As measured, Co2Si (Pnma) has a volume of 10.89 Å³/atom (diffraction). According to DFT-r2SCAN, Co2Si (cobalt silicide) (P-62m) has a volume per atom of 11.1 Å³/atom.